DFT results

Formula, Space group, Case, Theory, Remark, V/N [Å3/atom], observed
Zr6ZnP2, P-62m, -, PET-OMat-S (machine-learned potential), -, 19, -
hexagonal-diamond Ge, P63/mmc, -, GGA-PBEsol, -, 23, "Ge (Fd-3m): volume = 22.64 Å³/atom (298 K, diffraction)"
BaBO3, P1, -, LDA, -, 15, -
RbKAuP, P21/m, -, GGA-PBEsol, -, 29, -
Heusler TiFe2Sn, Fm-3m, -, HSE, -, 13, volume = 14.01 Å³/atom (diffraction)
ZrW2S2Se4, P-3m1, -, LDA, -, 19, -
cubic BAs, F-43m, -, PET-OMAD-S (machine-learned potential), -, 14, volume = 13.63 Å³/atom (diffraction)
Ca3Hf2O7, I4/mmm, -, GGA-PBEsol, -, 14, -
CdHgSeTe, Pm, -, HSE, -, 32, -
Zn5Se4Te, R3m, -, SevenNet-0 (machine-learned potential), -, 25, -
Pb3Si3Ge2, Pmm2, -, HSE, -, 28, -
Cs2AgCl7, I4/mmm, +2.4% [001] uniaxial strain, GGA-PBEsol, -, 30, -
Cu5Ge, C2/m, -, r²SCAN, -, 12, -
YPt3P, P4mm, -, rSCAN, -, 17, -
Ni2SnSb, P-6m2, +2.4% biaxial strain parallel to (0001), MACE-MPA-0 (machine-learned potential), -, 18, -
BaLa2Ga3, P4/mmm, -, r2SCAN+SOC, -, 29, -
InGa5BAs7, R3m, -, SG4, -, 22, -
SiCN2, Pmn21, +3% biaxial strain parallel to (001), GGA-PBEsol, -, 9, -
CoAuBi3, P21/m, -, GGA-PBEsol, -, 24, -
CdSnO3, Cmcm, -, GGA-PBEsol, -, 12, -
Nb2Pd, C2/m, -, HSE, -, 17, -
Cs2KPdCl5F, Cm, -, HSE, -, 30, -
SrPbFeBiO6, F-43m, -, PBEsol+U, not the ground state; doubtful, 13, -
beta-ZrSi, -, +1% biaxial strain parallel to (010), GGA-PBEsol, -, 18, unstrained ZrSi (Cmcm): volume = 17.49 Å³/atom (diffraction)